alpha-quartz SiO2(0001) surface, d_slab = 7.3 Å; PBE0@PBE; calculated E_g^dir 6.454 eV; vs measured: bulk SiO2 (P42/mnm): optical gap 8.75 eV (single crystal, 290 K, optical absorption threshold)
B1 BaO; HSE06@PBE; calculated E_g^dir 3.490 eV; vs measured: smallest direct gap 3.98 eV (NaCl type, single crystal, 2 K, direct gap at X point)
WMoTe4 [Pmmn], sheet, 1 layer; rev-vdW-DF2; calculated E_g^dir 1.111 eV
monoclinic ordered W0.5Mo0.5S1.5Se0.5 [No. 8]; HSE06@PBE; calculated E_g^dir 2.167 eV